Calculated properties

compound	space group	system	method	remark	result	lab value
Ga₃Al₂N₄P	R3m	+0.5% biaxial strain in the (10-10) plane	HSE12	-	energy relative to the unstrained cell 0.662 meV/atom; mean in-plane stress, positive in tension 1.749 GPa	-
CdGaAsS	R3m	-	PBEsol	-	formation energy -0.47 eV/atom	-
SrCuF₄	I4/mcm	-	HSEsol	-	largest spin moment on one atom 0.817 μB	-
BaRhGa₃	I4mm	-	MACE-MPA-0 (machine-learned potential)	-	bulk modulus 46 GPa	-
LaSc₂Zn	P4mm	-	PBEsol	-	volume 24.0 Å³/atom	-
V₄AuC₂S	P-6m2	-	r²SCAN+D3(BJ)	-	density of states within about 0.2 eV of the Fermi level 0.663 states/eV per atom	-
C2FNO	P-1	-	HSE06+D3	without LO-TO splitting	highest zone-center phonon frequency 2410 cm-1	-
Y₂PdAg	Fm-3m	-	r2SCAN	-	formation energy -0.62 eV/atom	-
HgPbS	P3m1	-	r2SCAN	-	formation energy -0.34 eV/atom	-
K₃RbSr₄Bi₄	I4mm	-	r2SCAN	-	mean electron effective mass 0.19 m_e	-
SnSi₆C	P3m1	-	r2SCAN	-	bulk modulus 92 GPa	-
KGaPH	P3m1	-	PBEsol	-	mean electron effective mass 0.15 m_e	-
Sc₂GeSe	C2/m	-	PBEsol	-	volume 20.1 Å³/atom	-
Nb₃VPt₆Zn₂	I4mm	-	PBEsol	-	formation energy -0.64 eV/atom	-
TiNbRu2	P4/mmm	+1.2% shear strain between [100] and [001]	revTPSS	-	calculated band gap 0.00 eV	-
Cu₂AlGa₃O₈	R-3m	-	PBEsol	-	energy of mixing from CuAl2O4 and CuGa2O4 in the Fd-3m structure 4.028 meV/atom; Poisson's ratio (Hill average) 0.375; longitudinal speed of sound in a polycrystal 6.618 km/s; transverse speed of sound in a polycrystal 2.957 km/s; elastic Debye temperature 459.7 K	-
Al₃AsSb₂	P-4m2	-	OFR2	-	volume 26.9 Å³/atom	-
CsYHgF₆	P312	-1% uniaxial strain along [0001]	PBEsol	-	volume 22.0 Å³/atom	-
MgHg3SeTe3	Cm	-	r2SCAN	-	density 6.733 g/cm³; mean distance to the nearest neighbour 2.745 Å; lattice constant a 16.87 Å; lattice constant b 4.576 Å; lattice constant c 7.855 Å; β of the conventional cell 117.7 °	-
zircon-type LuPO₄	I4₁/amd	+1.5% uniaxial strain along [001]	HSE06	-	calculated smallest direct gap 7.934 eV	unstrained LuPO4 (I41/amd): band gap = 8.3 eV
Si₅CGe₄	I-4m2	-	HSE06	-	bulk modulus 99 GPa	-
ScTiNO₂	I2₁2₁2₁	-	r²SCAN+rVV10	-	hole mass (harmonic mean over directions) 0.865 m_e	-
HfTaW₄C₄	P2/m	-	HSE06	-	density of states within about 0.4 eV of the Fermi level 0.337 states/eV per atom; highest zone-centre vibration of the computed cell 711.6 cm⁻¹	-
Ti2PtN	R-3m	-	BEEF-vdW	-	formation energy -1.22 eV/atom	-
NaAgTe	F-43m	-	r2SCAN	-	calculated band gap 0.97 eV	-
Ta3ZrW2C3	P3m1	-	PBEsol	without LO-TO splitting	highest zone-center phonon frequency 663 cm-1	-
cubic BaCrO₃	-	-	r²SCAN+SOC	not the ground state	density of states within about 0.2 eV of the Fermi level 0.696 states/eV per atom; largest spin moment on one atom 2.102 μB; largest orbital moment on one atom, in size 0.035 μB	-
Zn2PCl2	C2/m	-	PBEsol	-	formation energy -0.72 eV/atom	-
MgZrIrAl	F-43m	-	PET-MAD-S 1.6 (machine-learned potential)	-	volume 16.8 Å³/atom	-
Nb₂H	C2/m	-	r2SCAN	-	formation energy -0.16 eV/atom	-
K2NiF4-type Ba₂ZrO₄	-	at 3 GPa	PET-MAD-S 1.6 (machine-learned potential)	-	volume 16.5 Å³/atom	Ba2ZrO4 (I4/mmm) at ambient pressure: volume = 17.16 Å³/atom (diffraction)
P₂O₃	Fdd2	-	HSE06	-	calculated band gap 5.40 eV	-